Compound	Space group	System	Functional	Remark	K_0 [GPa]	experiment
W6PtCu	Pm-3	-	PET-OMat-S (machine-learned potential)	-	269	-
Cs2K3AgO2Te	P-4m2	-	MACE-MPA-0 (machine-learned potential)	-	21	-
HfNb3C2N2	P-6m2	in the TiNb3C2N2 lattice	DFT-PBE	-	350	-
Mn6AlSi	Pm-3	-	SevenNet-l3i5 (machine-learned potential)	-	192	-
Fe3CoPt4	C2/m	-	PET-OMat-S (machine-learned potential)	-	189	-
Ag3NbS4	P-43m	-	DFT (LDA)	-	35	-
Mg3Bi	Pm-3m	-	DFT (LDA)	-	48	-
InGaAl2O6	R3	-	DFT-PBE	-	195	-
NbMoN2	Imm2	-	MACE-MPA-0 (machine-learned potential)	-	383	-
Ga2AlAs2Sb	Cm	-	PET-MAD-S 1.6 (machine-learned potential)	-	61	-
MoGe2C3	P63mc	-	PET-OMat-S (machine-learned potential)	-	174	-
Sb2S3	P-3m1	-	PBE+D3(BJ)	-	37	Sb2S3 (Pnma): bulk modulus = 26.9 GPa (pressure-volume equation of state)
MgO	P4_2/mnm	-	DFT-PBEsol	-	114	MgO (Fm-3m): bulk modulus = 167 GPa (room temperature or extrapolated to static limit)
GaAlP2	R3m	-	PET-OMAD-S+D3(BJ) (machine-learned potential)	-	86	-
ReAu2Cl6	R-3	-	DFT (LDA)	not the ground state; doubtful	45	-
Ta2NbCN2	P-6m2	-	PET-OMat-S (machine-learned potential)	-	312	-
GeSi2C2Sn	P3m1	-	SevenNet-0 (machine-learned potential)	-	106	-
Cd4Hg2SeS5	P3m1	-	DFT-PBEsol	-	59	-
CdHgSe2	Pmn21	-	DFT-r2SCAN	-	51	-
La2PdZn	P4/mmm	-	PET-OMat-S (machine-learned potential)	-	52	-
TiSnO	P3m1	-	MACE-MPA-0 (machine-learned potential)	doubtful: it relaxed to a cell whose proportions differ from the given one's by over 8%	54	-
hexagonal GaP	-	-	BLYP	-	65	GaP (cubic, F-43m): bulk modulus = 89 GPa
Al2NP	R3m	-	MACE-MPA-0+D3(BJ) (machine-learned potential)	-	115	-
Li3Ag3PAs	P3m1	-	MACE-MPA-0 (machine-learned potential)	-	55	-
NaMg4LaSb4	P2/m	-	DFT-PBEsol	-	41	-
L12 Pt3Sn	-	-	PET-OMAD-S (machine-learned potential)	-	205	-
ordered In0.75Ga0.25P	P-43m	in the In3GaAs4 lattice	PET-OMat-S (machine-learned potential)	-	32	-
Sn3C2Ge	P63mc	-	PET-OMat-S (machine-learned potential)	-	74	-
fluorite-type BaBr2	Fm-3m	-	DFT-PBE	-	24	BaBr2 (Pnma): bulk modulus = 38.6 GPa
InY6Li	P-6m2	-	vdW-DF2	-	38	-
NbSe2F	P4/mmm	-	SevenNet-l3i5 (machine-learned potential)	-	75	-
SbAsF6	Pm	-	PET-MAD-S 1.6+D3(BJ) (machine-learned potential)	doubtful: it relaxed to a cell whose proportions differ from the given one's by over 8%	18	-